DFT results

HSE06 run on RbRhS2 (R-3m, no. 166) finished: calculated minimum direct band gap = 2.397 eV
PBEsol run on Cs4Pt2S2TeSe (Cm), at 2 GPa (remark: without LO-TO splitting) finished: ω_max(Γ) = 321 cm⁻¹
MACE-MPA-0 (machine-learned potential) run on Ta4NbCN4 (P3m1, no. 156) finished: bulk modulus B = 357 GPa
MACE-MPA-0 (machine-learned potential) run on SrMg2As2O8 (R-3, no. 148) finished: elastic tensor component C44 = 36.75 GPa, Poisson's ratio νH in the Hill approximation = 0.221, polycrystalline longitudinal sound velocity = 5.254 km/s, vt (polycrystal) = 3.143 km/s, elastic-constant Debye temperature TD = 444.6 K
r2SCAN run on cadmium oxide (Cmc21, no. 36) finished: elastic-constant Debye temperature TD = 206.2 K; vs experiment: CdO (Fm-3m): Debye temperature = 450 K
PBEsol+DMFT run on InNiO2 (C2/m, no. 12) finished: calculated Eg = 0.00 eV
SevenNet-l3i5 (machine-learned potential) run on MgCdSn2As4 (I-4, no. 82) finished: atomic volume = 29.1 Å^3/atom
PET-OMat-S (machine-learned potential) run on calcium pyrotantalate (Fd-3m, no. 227) finished: atomic volume = 13.3 Å^3/atom; vs experiment: volume = 12.67 Å³/atom (diffraction)
r2SCAN run on TiV2Sn (Ama2, no. 40) finished: atomic volume = 15.9 Å^3/atom
PET-OMAD-S (machine-learned potential) run on CaGa2As2 (R-3m, no. 166) finished: atomic volume = 22.6 Å^3/atom
r2SCAN+D4 run on SrCu2O2 (I41/amd, no. 141), +1.6% strain along [110], no Poisson relaxation (remark: doubtful: the differences between the cells may be largely numerical noise or rounding) finished: mean high-frequency relative permittivity = 5.538
HSE06 run on HfSn2 (Cmcm, no. 63), ε_biax = -0.75% in the (001) plane finished: calculated Eg = 0.00 eV
HSE06 run on In2P2S2Te5Se (P1, no. 1), +1% strain along [010], no Poisson relaxation finished: calculated minimum direct band gap = 1.455 eV
rVV10 run on Hf3ZrS5Te3 (P3m1) finished: lowest q = 0 optical phonon frequency ν_opt (minus sign if imaginary) = 14.12 cm⁻¹
r2SCAN+rVV10 run on AgSnSb (F-43m, no. 216) finished: enthalpy of formation = 0.12 eV per atom
HSE06 run on TiNbTa4C6 (C2/m, no. 12) finished: calculated Eg = 0.00 eV
vdW-DF-cx run on MgYLu2O (P4/mmm, no. 123) finished: atomic volume = 20.8 Å^3/atom
r2SCAN+D3(BJ) run on W4S6TeSe (Cm, no. 8) finished: enthalpy of formation = -0.82 eV per atom
r2SCAN run on Ta2V3Mn (R-3m) finished: atomic volume = 14.4 Å^3/atom
PBEsol run on KCaP (P-62m, no. 189) (remark: without LO-TO splitting) finished: ω_max(Γ) = 282 cm⁻¹
PBEsol run on SrMgNH (R3m, no. 160) (remark: doubtful: the cell is unstable against strain in DFT) finished: elastic tensor component C11 = 115.6 GPa, elastic tensor component C12 = 53.40 GPa, elastic tensor component C13 = 19.47 GPa, elastic tensor component C33 = 80.72 GPa, elastic tensor component C44 = -6.57 GPa
r2SCAN run on Pt2AlGaGe2 (P-4m2, no. 115) finished: mass per unit volume = 9.974 g cm⁻³, average nearest-neighbor distance = 2.568 Å, average distance d_avg from Ga to the 4 nearest atoms = 2.599 Å, average distance d_avg from Al to the 4 nearest atoms = 2.553 Å
PBEsol run on B5N3PAs (Imm2, no. 44), +4.5% biaxial (100) strain at constant perpendicular cell length finished: energy difference ΔE with respect to the unstrained lattice = 60.72 meV atom⁻¹, average in-plane stress (σxx + σyy)/2 (tensile > 0) = 23.72 GPa
r2SCAN run on BaMg2O3 (Immm, no. 71) finished: G_VRH = 69.09 GPa, Young's modulus (Voigt–Reuss–Hill average) = 173.6 GPa, Poisson's ratio νH in the Hill approximation = 0.256, polycrystalline longitudinal sound velocity = 6.550 km/s, vt (polycrystal) = 3.749 km/s
GFN1-xTB (tight binding) run on W3MoS3Se5 (P3m1), at 3 GPa (remark: without LO-TO splitting) finished: ω_max(Γ) = 426 cm⁻¹
r2SCAN+D3(BJ) run on Na2PtIBr5 (P1, no. 1) finished: enthalpy of formation = -1.17 eV per atom
HSEsol run on CaAu2Si2 (I4/mmm) finished: near-Fermi-level density of states (DOS, window half-width ≈ 0.2 eV) = 0.238 states/eV per atom
HSE06 run on Ba2HgO3 (R-3m, no. 166) finished: calculated Eg = 3.51 eV
PBEsol run on WBiO4 (Pnc2, no. 30) finished: enthalpy of formation = -1.72 eV per atom
r2SCANh run on MgCd2Zn2O5 (R3m, no. 160) finished: calculated minimum direct band gap = 1.489 eV
HSE03 run on FePt2Ni (P4/mmm), +0.5% biaxial strain in the (001) plane finished: atomic volume = 13.9 Å^3/atom
r2SCAN run on Rb2CdO2 (Ibam, no. 72) finished: me* = 0.36 m0